Calculated properties

* BaRu$_{2}$O$_{6}$(10$\bar{1}$2) slab (P$\bar{3}$1m): r²SCAN surface energy 0.77 J/m2
* Li$_{2}$BeSiO$_{4}$ (Pc): r²SCAN volume 8.8 Å³/atom; vs measured: volume = 8.88 Å³/atom (diffraction)
* KMg2BiSe (Cmcm): Kwant, on bands from HSE06 with spin-orbit coupling peak forward tunnelling current 1.4 log₁₀ of A/cm², tunnelling resistance at zero bias -3.2 log₁₀ of Ω cm², tunnelling current at a reverse bias of 0.3 V 3.8 log₁₀ of A/cm²
* cubic double perovskite Ba$_{2}$ScTaO$_{6}$: r²SCAN electronic permittivity 4.55, lowest optical vibration at Γ 112 cm⁻¹, highest vibration at Γ, with the longitudinal shift 812 cm⁻¹, mean frequency of the polar vibrations 176 cm⁻¹
* InO (I4/mmm): r²SCANh volume 18.0 Å³/atom
* MgZr$_{4}$N$_{6}$ (C2/c): r²SCAN bulk modulus 185 GPa
* GeClF(101) slab (Pnma): r²SCAN ionization energy 6.91 eV
* EuDy2Ta2WN6 (Cmcm): r²SCAN energy of formation -1.39 eV/atom
* Ta$_{4}$CN$_{3}$ (P$\bar{6}$m2): phonons alone in r²SCAN, at 300 K mean free path of electrons at 300 K in r2SCAN 6.2 nm
* Ta$_{5}$Nb$_{2}$(10$\bar{1}$1) slab (P6/mmm): r²SCAN work function 4.04 eV
* Bi$_{2}$GeO$_{5}$ (Cmc2$_{1}$): PBEsol static permittivity behind the polarons 31.7, mean energy of the longitudinal polar phonons 46 meV
* Mg$_{7}$ZnO$_{8}$(100) slab (Fm$\bar{3}$m): r²SCAN surface energy 1.06 J/m2